According to DFT (PBEsol), a 2D sheet of Cl₂Co (+0.75% uniaxial strain along a shortest lattice vector) has a lowest ω_opt(Γ) (< 0 if imaginary) of 155.7 cm-1.
At the GFN1-xTB (tight binding) level, CaF2-type NiSi₂ (-2.4% uniaxial strain along [001], other dimensions held) shows a lowest ω_opt(Γ) (< 0 if imaginary) of 184.1 cm-1.
According to MACE-MPA-0 (machine-learned potential), Sc3Ga2N5 [C2/m] has a lowest ω_opt(Γ) (< 0 if imaginary) of 88.32 cm-1.
At the MACE-MPA-0 (machine-learned potential) level, GaInP₂ [P3m1, trigonal] shows a lowest ω_opt(Γ) (< 0 if imaginary) of 68.73 cm-1.
At the DFT (r2SCAN) level, a 2D sheet of MoS₂ (+1.2% biaxial strain in its plane) shows a lowest ω_opt(Γ) (< 0 if imaginary) of 279.5 cm-1.
According to SevenNet-l3i5 (machine-learned potential), GaLiS₂ [P3m1, trigonal] has a lowest ω_opt(Γ) (< 0 if imaginary) of 23.78 cm-1.
According to PET-OMAD-S (machine-learned potential), BrKO₃ [R3m, rhombohedral] has a lowest ω_opt(Γ) (< 0 if imaginary) of 88.57 cm-1.
At the MACE-MPA-0 (machine-learned potential) level, InN₂Sc [R-3m, rhombohedral] (+2% biaxial strain in the (10-10) plane) shows a lowest ω_opt(Γ) (< 0 if imaginary) of 75.93 cm-1.
According to DFT (r2SCAN), wurtzite GaSb [P63mc] has a lowest ω_opt(Γ) (< 0 if imaginary) of 42.54 cm-1.
At the r2SCAN+D3(BJ)-ATM level, Ga₅InP₆ [Cm, monoclinic] shows a lowest ω_opt(Γ) (< 0 if imaginary) of 60.29 cm-1.
At the DFT (PBEsol) level, beta-N₄Si₃ (at 10 GPa) shows a lowest ω_opt(Γ) (< 0 if imaginary) of 165.3 cm-1 and an average electronic part of the relative permittivity of 4.257. Measurements on N4Si3 (P63/m) at ambient pressure find an electronic permittivity of 4.
According to PET-OMat-S (machine-learned potential), Al₄AuLi [Cccm, orthorhombic] has a lowest ω_opt(Γ) (< 0 if imaginary) of -75.11 cm-1.
At the MACE-MPA-0 (machine-learned potential) level, GeHfSiTa [Pm, monoclinic] shows a lowest ω_opt(Γ) (< 0 if imaginary) of 76.01 cm-1.
According to DFT (LDA), InP₂Tl [R3m, rhombohedral] (+2% biaxial strain in the (11-20) plane) has a lowest ω_opt(Γ) (< 0 if imaginary) of 45.23 cm-1.
According to DFT (PBEsol), Ge₂NaZn₂ [I4/mmm, tetragonal] (+2% uniaxial strain along [001], other dimensions held) has a lowest ω_opt(Γ) (< 0 if imaginary) of 54.58 cm-1.
At the optB88-vdW level, PtAgCuAl [Pmmm] shows a lowest ω_opt(Γ) (< 0 if imaginary) of 68.76 cm-1.